DFT results

* tetragonal TaNbSn in I4mm, no. 107: AM05 mean density of states in a window of roughly ±0.2 eV centred on EF 0.485 states/eV per atom, mean Fermi velocity ⟨vF⟩ 4.533 10⁵ m/s
* monoclinic CuHg2GaSe3S in Cm, no. 8: hybrid DFT (HSE06) electron band mass 0.07 m_0
* tetragonal Mg3ZnAg2 in P4/mmm, no. 123: PET-MAD-S 1.6 (machine-learned potential) volume 17.7 Å^3/atom
* tetragonal Cr4Ru in I4/m, no. 87: DFT (PBEsol) volume 11.7 Å^3/atom
* tetragonal HfTi5C3N3 in P4mm, no. 99: DFT (r2SCAN) resistivity ρ at 300 K 25.8 μΩ-cm
* tetragonal RuSn2 in I4/mcm, no. 140: PET-OMat-S (machine-learned potential) ΔHf -0.13 eV atom⁻¹
* rhombohedral ZnCN2 in R-3m, no. 166: hybrid DFT (HSE06) calculated lowest direct band-gap energy E_dir 4.762 eV
* fluorite-type LaH2 in Fm-3m: HISS mean density of states in a window of roughly ±0.2 eV centred on EF 0.242 states/eV per atom, mean Fermi velocity ⟨vF⟩ 6.647 10⁵ m/s
* Sc5InN6 in P2/m: MACE-MPA-0 (machine-learned potential) Voigt–Reuss–Hill shear modulus 139.2 GPa, isotropic Young's modulus in the Voigt–Reuss–Hill (VRH) scheme 334.8 GPa, Voigt-Reuss-Hill Poisson ratio ν_VRH 0.203, polycrystalline longitudinal sound velocity 8.629 km/s, isotropic aggregate VS 5.269 km/s, Debye characteristic temperature from elastic data 763.3 K
* tetragonal TaIr2Cu in I4/mmm, no. 139, biaxially strained by -1.6% in the (001) plane: BLYP mean density of states in a window of roughly ±0.2 eV centred on EF 0.571 states/eV per atom, mean Fermi velocity ⟨vF⟩ 5.201 10⁵ m/s, E_strain 4.853 meV atom⁻¹, mean in-plane stress σ∥ (positive = tensile) -3.151 GPa
* orthorhombic CdHg2ZnTeS3 in Amm2, no. 38, shear strain of +2.25% between the [010] and [001] directions: hybrid DFT (HSE06) calculated band gap 0.90 eV
* t-LaVO4: hybrid DFT (HSE06) calculated band gap 4.55 eV [measured: LaVO4 (monoclinic monazite, P21/c): band gap 3.5 eV (powder)]
* cubic TiNiCo4 in F-43m, no. 216, at the lattice parameters of TiIrCo4: DFT (PBEsol) (remark: doubtful) total magnetic moment per atom 0.91 μB per atom
* tetragonal YHfZn4 in P4/mmm, no. 123: DFT (PBEsol) bulk elastic modulus 90 GPa
* MgO, +1.5% uniaxial strain parallel to [111]: PET-OMat-S (machine-learned potential) E_strain 2.194 meV atom⁻¹, uniaxial stress (tension positive) 4.840 GPa
* rhombohedral In2PSb in R3m, no. 160, under an applied pressure of 3 GPa: DFT (PBEsol) mean density of states in a window of roughly ±0.2 eV centred on EF 0.044 states/eV per atom